First-principles data

Pb₂Pd₂Sr [P4/nmm] by HISS -> atomic volume 25.0 Å3/atom
In6PAs5 [C222], +1% biaxial strain in the (100) plane by GFN1-xTB (tight binding) -> atomic volume 28.0 Å3/atom
Ta3Re4Si [Pmmm] by PET-OMat-S (machine-learned potential) -> atomic volume 15.8 Å3/atom
ordered In₀.₈Ga₀.₂P₀.₂As₀.₈ [Imm2] by r2SCAN meta-GGA -> atomic volume 26.7 Å3/atom
AuPd₃Fe [Cmcm] by HISS -> atomic volume 15.5 Å3/atom
Li₂HPSe₄ [P1] by HSE06 hybrid DFT -> atomic volume 22.2 Å3/atom
Al₆BAs₇ [R3m], under biaxial strain of +2.25% in the (0001) plane by r2SCAN meta-GGA -> atomic volume 22.4 Å3/atom
ordered In₀.₄Ga₀.₆As₀.₆Sb₀.₄ [R3m], uniaxially strained by +1.5% along [0001] by DFT (PBEsol) -> atomic volume 27.5 Å3/atom
TaMo₂WSe₈ [P3m1] by HSE06+D3(BJ) -> atomic volume 19.3 Å3/atom
AuPtCa₂ [Amm2], uniaxially strained by +1.2% along [100] by vdW-DF2 -> atomic volume 26.0 Å3/atom
6R-TaS₂ [R3m] by r²SCAN+D3(BJ) -> atomic volume 19.2 Å3/atom; vs expt.: TaS2 (Fmm2): volume 35.06 Å³/atom (diffraction)
Ti4RuZn [P4/mmm] by DFT (PBEsol) -> atomic volume 15.2 Å3/atom